PET-OMAD-S (machine-learned potential) gives ZrWHfC3 (P3m1) a formation energy from the elements of -0.7 eV atom⁻¹. PET-MAD-S 1.6 (machine-learned potential) predicts that Pt2GeSi (Pmn21) (-1.5% biaxial strain in the (010) plane) has a cell volume per atom of 16 Å^3/atom. PBE+D3(BJ) gives AlBNP (P-6m2) (under biaxial strain of -1.6% in the (0001) plane) a lowest zone-center optical phonon frequency (negative if imaginary) of 52.09 cm⁻¹. In the lab, SnO2 (tetragonal, P42/mnm) shows a density of 6950 kg/m³ (293 K). GGA-PBE gives SnO2 (P63/mmc) a density of 2.828 g/cm³, a mean nearest-neighbour distance of 1.930 angstrom, a lattice parameter a of 6.303 angstrom, a unit-cell edge length c of 10.29 angstrom and a mean Sn-site bond distance (CN = 4) of 1.930 angstrom. GGA-PBE predicts that ordered Ba0.5Sr0.5HfO3 (Pmm2) (+3% equibiaxial strain in (100), other strain components zero) (remark: doubtful) has an average electron effective mass of 0.91 mₑ. GGA-PBE predicts that Sr2NbSnO6 (P4/mmm) has a density of states within about 0.2 eV of the Fermi energy of 0.397 states/eV per atom. r²SCAN predicts that ordered In0.5Al0.5N (Pna21) has a structural energy difference relative to the P3m1 form of -119.7 meV/atom. GGA-PBE gives K2CuAs (Cmcm) (at 3 GPa) a maximum distance from Cu to its first-shell neighbors of 2.335 angstrom and a ΔV/V of -10.63 %. r²SCAN predicts that CaF2-type NiSi2 has a bulk modulus B_0 of 163 GPa. GGA-PBEsol predicts that Li3Fe3PdO8 (R-3m) (under biaxial strain of +1.6% in the (0001) plane) (remark: doubtful: two programs disagree under PBEsol) has a density of states within about 0.4 eV of the Fermi energy of 0.386 states/eV per atom. GGA-PBEsol predicts that V2CSi (R-3m) (on the lattice of Ta2CSi) has a computed VBM–CBM gap of 0.0 eV. r2SCAN+rVV10 gives ordered Ta0.5Nb0.5P (Cm) (under biaxial strain of +0.8% in the (010) plane) a computed VBM–CBM gap of 0.0 eV. HSE06@PBE predicts that SnSiO4 (P-3m1) has a computed minimum direct energy gap of 3.508 eV. GGA-PBE predicts that AuInSe2 (P3m1) has a cell volume per atom of 30 Å^3/atom. LDA gives Ti5CN4 (C2/m) (-1% biaxial strain in the (001) plane) a computed VBM–CBM gap of 0.0 eV. SevenNet-0 (machine-learned potential) gives epsilon-FeSi (P213) (-3% strain along [001], no Poisson relaxation) a lowest zone-center optical phonon frequency (negative if imaginary) of 110.9 cm⁻¹. GGA-PBEsol predicts that ordered In0.4Ga0.6N (R3m) has a cell volume per atom of 13 Å^3/atom. GGA-PBEsol predicts that YScN2 (R-3m) has an energy relative to the Cm ordering of -7.972 meV/atom. LDA gives Ba2TiNbS6 (P-3m1) (remark: doubtful: it includes the strain energy of another functional's geometry) a formation energy from the elements of -1.9 eV atom⁻¹. In the lab, unstrained AgCl (Fm-3m) shows a volume of 21.33 Å³/atom (diffraction). GGA-PBE gives rock-salt AgCl (Fm-3m) (+1.6% uniaxial strain along [001]) a cell volume per atom of 22 Å^3/atom. SevenNet-l3i5 (machine-learned potential) gives CrMnSTe (P3m1) a lowest zone-center optical phonon frequency (negative if imaginary) of 98.17 cm⁻¹. HSE06@PBE gives a two-dimensional crystal of PbHgBr4 (lattice parameters set to CdHgBr4 values) a computed VBM–CBM gap of 2.7 eV. LDA gives GaAl2P3 (I-4m2) (under biaxial strain of +2% in the (100) plane) a computed VBM–CBM gap of 1.3 eV. GGA-PBE predicts that Pt3Cd3Sn2 (Pm) (+2% uniaxial deformation along [001]) has a cell volume per atom of 21 Å^3/atom.